Simulation summary

- ZrHg3 [Pm-3m]: PBE calculated band-gap energy 0.00 eV [expt.: band gap 0 eV (a metal, no gap)]
- ZrRhSb [F-43m]: an optimally tuned hybrid with spin-orbit coupling calculated band-gap energy 1.47 eV
- LaPtGe2 [Immm, #71]: r2SCAN calculated band-gap energy 0.00 eV
- Ag2ZnTiO4 [C2/m]: HSE06 calculated band-gap energy 2.37 eV
- r-BN: HSE06+D3 calculated band-gap energy 5.46 eV [expt.: optical gap 5.95 eV (3-layer polytype, 8 K, micro-photoluminescence)]
- Hf2GeO6 [I41/a]: an optimally tuned hybrid with spin-orbit coupling calculated band-gap energy 6.92 eV
- BiScO4 [P2/c]: HSE06 calculated band-gap energy 2.63 eV
- Li12MgTa4O17 [I4/m, #87]: r²SCAN+rVV10 calculated band-gap energy 3.10 eV